Calculated properties

## Sc4AuAg2Cd [R-3m], +3% uniaxial strain along [0001]
hybrid DFT (HSE06) results
calculated band-gap energy: 0.00 eV

## Pd3Y2Zn [P4/mmm, No. 123]
OFR2 results
calculated band-gap energy: 0.00 eV

## SnBr2 [Pnma, No. 62], under uniaxial strain of -1.5% in the [001] direction
rev-vdW-DF2 results
calculated band-gap energy: 2.33 eV
observed: unstrained SnBr2 (Pnma): band gap 3.5 eV (single crystal, 300 K, optical absorption)

## Al2ZnMg2 [P2/m, No. 10]
HSEsol+SOC results
calculated band-gap energy: 0.00 eV

## CO2 [Pbcn], at 3 GPa
HSE06+D3 results
calculated band-gap energy: 8.53 eV

## Ge3As2Sb [C2/m], +3% biaxial strain in the (001) plane, other dimensions held
rev-vdW-DF2 results
calculated band-gap energy: 0.00 eV

## CrNa3O8 [I-42m, No. 121]
DFT (PBEsol) results
calculated band-gap energy: 1.31 eV

## ScO2 [C2/m, No. 12], +2.4% (001) biaxial strain, out-of-plane dimension fixed
HSE12 results
calculated band-gap energy: 5.70 eV

## AlGa3NP3 [Pmm2, No. 25], same cell size and shape as Ga3AlNAs3
r2SCAN+rVV10 results
calculated band-gap energy: 0.80 eV

## alpha-Mg2C3
B3LYP results
calculated band-gap energy: 2.98 eV

## Ga4In3PAs6 [Cm, No. 8]
hybrid DFT (HSE06) results
calculated band-gap energy: 0.92 eV

## RbAuF6 [R-3]
DFT (r2SCAN) results
calculated band-gap energy: 2.68 eV

## CaSnSb2O8 [C2/m], on the lattice of CaSnAs2O8
HSEsol results
calculated band-gap energy: 2.94 eV

## ZrHf3Se3Te5 [P3m1, No. 156], at a pressure of 1 GPa
N12-SX results
calculated band-gap energy: 0.00 eV

## Ni2TaMg [P4/mmm, No. 123]
DFT (r2SCAN) results
calculated band-gap energy: 0.00 eV

## Cu3AsS2Se2 [Fmm2]
PBEsol+D3(BJ) results
calculated band-gap energy: 0.00 eV

## orthorhombic CaZrO3 [Pnma], +0.8% uniaxial strain along [010]
hybrid DFT (HSE06) results
calculated band-gap energy: 5.60 eV

## C54-TiSi2, +2.25% shear deformation between [100] and [001]
HSE12s results
calculated band-gap energy: 0.00 eV
observed: unstrained TiSi2 (face-centred orthorhombic, Fddd): band gap 0 eV (a metal, no gap)

## Sc5Sb4S [I4/mmm, No. 139]
HSEsol results
calculated band-gap energy: 0.00 eV

## Sn2PtZrS8 [C2/m, No. 12]
TM results
calculated band-gap energy: 0.72 eV

## PtRh2Sc3 [P4/mmm, No. 123], (001) plane strained biaxially by -1%
HISS results
calculated band-gap energy: 0.00 eV

## Cu8Ga [I4/mmm]
HISS results
calculated band-gap energy: 0.00 eV

## hexagonal graphite (C), under uniaxial strain of +1.5% in the [1-100] direction
r2SCAN+rVV10 results
calculated band-gap energy: 0.00 eV
observed: unstrained C (graphite, P63/mmc): band gap 0.0 eV (0 K)

## SnPt4S7Se3 [P3m1], at 1.5 GPa
rev-vdW-DF2 results
calculated band-gap energy: 0.00 eV

## FeTa4P [P4/mcc, No. 124], (001) plane strained biaxially by -2.4%
DFT (r2SCAN) results
calculated band-gap energy: 0.00 eV

## In3Cd2ZnTi [C2/m, No. 12]
DFT (r2SCAN) results
calculated band-gap energy: 0.00 eV

## AlCu3S4 [I-42m, No. 121]
DFT (PBEsol) results
calculated band-gap energy: 0.00 eV

## PdSnTe3Se [P3m1, No. 156], (0001) plane strained biaxially by +0.75%
DFT (PBEsol) results
calculated band-gap energy: 0.00 eV

## TaTiO4 [Cmc21, No. 36]
hybrid DFT (HSE06) results
calculated band-gap energy: 2.06 eV

## AlGaN2 [Cm, No. 8], (001) plane strained biaxially by -1.6%
DFT (r2SCAN) results
calculated band-gap energy: 3.58 eV

## AlCo2Si2 [P-3m1, No. 164], +2.25% shear deformation between [1-100] and [11-20]
DFT (r2SCAN) results
calculated band-gap energy: 0.00 eV

## Sn2Au3Co3 [Pm, No. 6], under uniaxial strain of -1% in the [010] direction
HSE12s results
calculated band-gap energy: 0.00 eV